Benchmark for Na2Ce2TiSiO6(CO3)2 (P-1)

Volume. Calculations give 12.15 Å³/atom with r2SCAN+U. Measurements give 12.24 Å³/atom (diffraction).